GGA-PBE gives CoPtPd2Si4 (Pm) (remark: doubtful: it includes the strain energy of another functional's geometry) an E_f of -0.56 eV atom⁻¹.

GW (G₀W₀@PBE) gives tetragonal ordered Hf₀.₅Zr₀.₅O₂ (#115) (uniaxial strain ∥ [110]: +2%) a theoretical bandgap energy of 5.67 eV.

GGA-PBEsol gives tetragonal CuAuTi₂Si₄ (#115) (15 GPa) a V/N of 13.0 A^3/atom.

PBE0@PBE predicts that Na2Pb2Cl3I3 (P-4m2) (at 0.5 GPa) has a theoretical smallest direct gap of 3.591 eV.

MACE-MPA-0 (machine-learned potential) predicts that hexagonal vanadium disilicide has a relative energy vs. the P6422 polymorph of 0.00 meV atom⁻¹.

MACE-MPA-0 (machine-learned potential) gives tetragonal Nb₂MgCaP₄ (#123) (remark: without LO-TO splitting) a highest phonon wavenumber at q = 0 (without LO–TO splitting) of 420 1/cm.

HSEsol predicts that a 2D sheet of ZrS₂ (zirconium disulfide) (in-plane εxx = εyy = -1.5%) has an IP of 6.97 eV.

DFT-LDA predicts that WC-type hafnium monosulfide (#187) has an incompressibility of 182 GPa.

SCC-DFTB (tight binding) predicts that 4H-silver (#194) (shear strain of +6.75% between the [11̄00] and [0001] directions) has a theoretical bandgap energy of 0.00 eV. Experimentally, unstrained Ag (Fm-3m) has a band gap of 0 eV (a metal, no gap).

MS2 gives hexagonal InMn₆Sb (#187) (FM spin arrangement) a DOS within ~0.2 eV of EF of 0.673 states/eV per atom, a spin polarization P close to the Fermi level of -12.81 % and a largest local magnetic moment (spin contribution) of 1.730 μ_B.

GGA-PBE gives tetragonal Sc₂AlN₃ (#139) a ρ of 4.122 g/cm^3, an average nearest-neighbour interatomic distance of 2.102 Å, an a of 3.129 Å, a c lattice constant of 13.07 Å and a mean Al-site bond distance (CN = 6) of 2.169 Å.

MACE-MPA-0+D3(BJ) (machine-learned potential) predicts that monoclinic ordered AlTa₀.₅Nb₀.₅O₄ (#8) has an E_f of -3.04 eV atom⁻¹.

PET-OMat-S (machine-learned potential) predicts that cubic ZrCu (#221) has a V/N of 17.4 A^3/atom.

PET-OMat-S (machine-learned potential) gives rock-salt GaAs (Fm-3m) a V/N of 19.6 A^3/atom. In experiments on GaAs (F-43m), the volume is 22.59 Å³/atom (diffraction).

GGA-PBEsol predicts that orthorhombic Zr₂PbCaO₆ (#38) (4 GPa) has a maximum distance from Zr to its first-shell neighbors of 2.218 Å and a relative volume change of -3.083 %.

MS2 gives tetragonal ordered SnZr₀.₅Ti₀.₅O₃ (#99) a theoretical bandgap energy of 1.57 eV.